Simulation summary

Mg2CuCd (Fm-3m) was studied in DFT-LDA (remark: without LO-TO splitting), where its highest optical phonon frequency at Γ equals 249 cm⁻¹.

InN (+1% biaxial strain in the (0001) plane) was studied in GFN1-xTB (tight binding) (remark: without LO-TO splitting), where its highest optical phonon frequency at Γ equals 426 cm⁻¹. In experiments on InN (F-43m), the highest zone-centre phonon is 457 cm⁻¹ (film, Raman scattering).